First-principles data

At the MACE-MPA-0 (machine-learned potential) level, the Ru-Al compound RuAl₂ (I4/mmm, No. 139) shows a volume of 13.8 Å³ per atom. According to GGA-PBE, Sr₂Bi₂O₄BrCl (Amm2, No. 38) (ε_biax = -0.75% in the (001) plane) has a volume of 21.4 Å³ per atom. According to GGA-PBE, rock-salt SnSe (Fm-3m) has a volume of 27.8 Å³ per atom. Experiment gives it a volume of 27.27 Å³/atom (diffraction). At the PBE+D4 level, CaCuOS (Pmmm, No. 47) shows a volume of 16.4 Å³ per atom. According to GGA-PBEsol, LuInScAlO₆ (R3, No. 146) has a volume of 11.5 Å³ per atom. At the GGA-PBEsol level, Rb4Au7Sn2 (R-3m) (-0.75% uniaxial strain along [0001]) shows a volume of 29.7 Å³ per atom. Experiment gives unstrained Rb4Au7Sn2 (R-3m) a volume of 29.88 Å³/atom (diffraction). At the GGA-PBE level, the vanadium chromium hydride VCrH (Cm, No. 8) (ε_biax = +4.5% in the (001) plane) shows a volume of 9.5 Å³ per atom. According to GGA-PBEsol, ordered Hf₀.₂₅Zr₀.₇₅O₂ (Pm, No. 6) has a volume of 11.7 Å³ per atom.